Computed values

PBEsol run on Cd3SSeTe [P3m1] finished: lowest ω_opt(Γ) (< 0 if imaginary) = 48.00 cm^-1
MS2 run on In5GaP4Sb2 [C222], +1% strain along the [010] axis, no transverse cell relaxation finished: computed Eg^dir = 0.220 eV
HSE06 run on CsCu3Se2 [P-3m1] finished: computed Eg^dir = 2.620 eV
r2SCAN+D3(BJ) run on SO2 [P4_2/mbc] (remark: without LO-TO splitting) finished: highest Γ-point phonon frequency = 1260 cm^-1; vs observed: SO2 (Aea2): highest zone-centre phonon = 1322 cm⁻¹ (infrared absorption)
PBEsol run on ordered Hf0.25Zr0.75H2 [I4/mmm] finished: enthalpy of formation = -0.65 eV/atom
PBEsol run on CsAgBr2 [R-3m] finished: V/N = 31.8 Å^3/atom; vs observed: CsAgBr2 (Cmcm): volume = 33.86 Å³/atom (diffraction)
r2SCAN run on Li2LaAlTe4 [P2/m] finished: lowest ω_opt(Γ) (< 0 if imaginary) = -82.31 cm^-1
PBEsol run on hexagonal La2O3 [P-3m1], +1.5% axial strain in the [11-20] direction (remark: without LO-TO splitting) finished: highest Γ-point phonon frequency = 438 cm^-1; vs observed: unstrained La2O3 (P-3m1): highest zone-centre phonon = 408 cm⁻¹ (single crystal, Raman spectroscopy)